DFT results

According to r2SCAN+rVV10, Y6Sb5Se (C2/m) has a mean atoms-in-molecules (AIM) charge on Y of 1.74 e, a mean atoms-in-molecules (AIM) charge on Sb of -1.79 e and a mean atoms-in-molecules (AIM) charge on Se of -1.51 e.

At the DFT (r2SCAN) level, Sc6Rh2Ga (Immm) shows a spectral width of the hyperbolic regime of 0.00 eV and an avg. Im ε$_{inter}$ for λ from 800 to 2500 nm of 40.

At the DFT (r2SCAN) level, hexagonal O3 Sr1 Ti1 (P6$_3$/mmc) shows an energy separation between the two highest valence bands of 0.00 eV.

At the DFT (r2SCAN) level, tetragonal Au1 Pd9 Sn2 (P4/mmm) shows a Fermi-level DOS projected onto Pd 4d orbitals (per eV per Pd atom) of 0.70, a Fermi-level DOS projected onto Au 5d orbitals (per eV per Au atom) of 0.31, a Fermi-level DOS projected onto Sn 5s orbitals (per eV per Sn atom) of 0.15 and a Fermi-level DOS projected onto Sn 5p orbitals (per eV per Sn atom) of 0.31.

At the DFT (r2SCAN) level, SrPd2Al9 (I41/amd) shows a mean atoms-in-molecules (AIM) charge on Sr of 1.30 e, a mean atoms-in-molecules (AIM) charge on Pd of -2.98 e and a mean atoms-in-molecules (AIM) charge on Al of 0.52 e.

According to DFT (r2SCAN), rhombohedral H6 Li4 Os1 (R$\bar{3}$c) has a first-order pressure coefficient of the electronic gap of 13.4 meV/GPa, a computed band gap volume deformation potential of -0.25 eV, a computed V(∂E$_g$^dir/∂V) of -0.25 eV and an inverse volume compressibility of 18.3 GPa.

According to DFT (r2SCAN), orthorhombic Hg$_2$Zn$_2$O$_2$(SO$_4$)$_2$·H$_2$O (Pbcm) has a per-atom electron population of the occupied Hg(5d) states of 9.7, a mean energy of the filled mercury 5d states measured from the valence band edge of -4.88 eV, a per-atom electron population of the occupied Zn(3d) states of 10, a mean energy of the filled zinc 3d states measured from the valence band edge of -3.92 eV, a per-atom electron population of the occupied H(1s) states of 0.4 and a mean energy of the filled hydrogen 1s states measured from the valence band edge of -7.41 eV.

At the DFT (r2SCAN) level, cubic Hf1 Mn4 W1 (F$\bar{4}$3m) shows a density of states at the Fermi level with spin-orbit coupling of 0.77 per eV per atom and an E$_{coh}$ (SOC) of 4.40 eV/atom.

According to DFT (r2SCAN), triclinic B7 Li3 O12 (P$\bar{1}$) has a mean atoms-in-molecules (AIM) charge on Li of 0.91 e, a mean atoms-in-molecules (AIM) charge on B of 2.43 e and a mean atoms-in-molecules (AIM) charge on O of -1.65 e.

At the r2SCAN+U level, hexagonal Cr3 F1 O12 Sr5 (P6$_3$) shows a chromium site moment of 0.77 μ_B.

According to DFT (r2SCAN), Sc4GaSnN (Cmcm) has a per-atom electron population of the occupied Sc(3d) states of 1.7, a centroid of the occupied Sc 3d PDOS (E$_F$ = 0) of -2.32 eV, a per-atom electron population of the occupied Ga(4s) states of 1.3, a centroid of the occupied Ga 4s PDOS (E$_F$ = 0) of -6.29 eV, a per-atom electron population of the occupied Ga(4p) states of 2.8 and a centroid of the occupied Ga 4p PDOS (E$_F$ = 0) of -1.56 eV.

At the r2SCAN+rVV10 level, LiAl5Se8 (P-42m) shows a per-atom electron population of the occupied Al(3p) states of 1.6, a per-atom electron population of the occupied Se(4p) states of 4.7 and a mean energy of the filled selenium 4p states measured from the valence band edge of -2.75 eV.

At the DFT (r2SCAN) level, Sc3Ag2Al (Cmmm) shows an ε′(633 nm) of -2.5 and an imaginary part of the relative permittivity at 633 nm of 15.

According to DFT (r2SCAN), tetragonal Hf2 Ir1 Mo1 (P4/mmm) has a spectral reflectance R(λ) at 450 nm of 47 %, a spectral reflectance R(λ) at 550 nm of 51 %, a spectral reflectance R(λ) at 633 nm of 57 % and a spectral reflectance R(λ) at 650 nm of 59 %.

According to r2SCAN+rVV10, monoclinic C$_4$H$_{16}$N$_2$O$_8$S$_2$Zn (C2/m) has a volume of 9.1 Å3/atom. When it is measured, the volume is 9.70 Å³/atom (223 K, diffraction).

At the DFT (r2SCAN) level, tetragonal Cu1 Ru4 Sc5 (P4/mmm) shows a spectral reflectance R(λ) at 450 nm of 42 %, a spectral reflectance R(λ) at 550 nm of 46 %, a spectral reflectance R(λ) at 633 nm of 39 % and a spectral reflectance R(λ) at 650 nm of 39 %.

At the DFT (r2SCAN) level, monoclinic Ca2 La2 Mg1 O12 Ti3 (P2$_1$/c) shows an effective mass of electrons of 1.00 m_0.

At the DFT (r2SCAN) level, orthorhombic In2 La1 S4 (Cmcm) shows an average volume of lanthanum atoms by Bader partitioning of 21.3 Å³, an average volume of indium atoms by Bader partitioning of 16.8 Å³ and an average volume of sulfur atoms by Bader partitioning of 27.0 Å³.

According to r2SCAN+rVV10 shifted to the HSE06 gap, orthorhombic As1 Cd3 Cl3 (Pnma) has a refractive index for 589 nm light polarised parallel to the a-axis of 2.28, a n$_b$(589 nm) of 2.31 and a refractive index n in the crystallographic c direction at λ = 589 nm of 2.33.

According to DFT (r2SCAN), tetragonal Al3 Mg1 Sr1 (I$\bar{4}$m2) (remark: metallic, and in good metals electrons carry most of the heat) has a carrier thermal conductivity at 300 K according to the Wiedemann–Franz law of 50 W/(m·K), a B/G of 1.24, a longitudinal speed of sound of 6.27 km s⁻¹, a shear wave velocity of 3.91 km s⁻¹, an average speed of sound of 4.30 km s⁻¹, a θ$_D$ of 447 K and a minimum lattice thermal conductivity κ$_{min}$ of 0.95 W/(m·K).

According to r2SCAN+rVV10, trigonal Cd2 K1 P2 Rb1 (P$\bar{3}$m1) has a volume of 28.2 Å3/atom.

At the DFT (r2SCAN) level, tetragonal In1 Si2 Y2 (P4/mbm) shows a per-atom electron population of the occupied Si(3p) states of 2.9 and a centroid of the occupied Si 3p PDOS (E$_F$ = 0) of -3.30 eV.

According to DFT (r2SCAN), Y3IrAl3Ge2 (P-62m) has a per-atom electron population of the occupied Y(4d) states of 2.1, a centroid of the occupied Y 4d PDOS (E$_F$ = 0) of -2.87 eV, a per-atom electron population of the occupied Ir(5d) states of 8.1, a centroid of the occupied Ir 5d PDOS (E$_F$ = 0) of -3.32 eV, a per-atom electron population of the occupied Al(3p) states of 2.1 and a centroid of the occupied Al 3p PDOS (E$_F$ = 0) of -3.80 eV.

According to r2SCAN+rVV10, monoclinic Gd1 Li1 Se3 Sr1 (C2/m) has an E$_{hull}$ of 10 meV per atom, an energy of cohesion of 4.73 eV/atom and a crystal density of 5.29 g cm⁻³.